compound, symmetry, functional, volume [Å³ per atom], experimental value
silver thallium selenide AgTlSe2, I-4m2, GGA-PBEsol, 23.8, AgTlSe2 (P-31m): volume 28.01 Å³/atom (diffraction)